Simulation summary

Formula; Symmetry; Case; Method; Average volume per atom [Å³/atom]; observed
LiBi4Nb3O14; C2/c; -; PBEsol; 13.4; volume 13.56 Å³/atom (293 K, diffraction)
Bi12HfO20; I23; under biaxial strain of +1.2% in the (001) plane; r2SCAN; 16.7; -
In3Al2As2Sb3; R3m; -2% biaxial strain in the (0001) plane; PET-OMAD-S (machine-learned potential); 28.8; -
WCrNi; Imma; -; r2SCAN; 12.4; -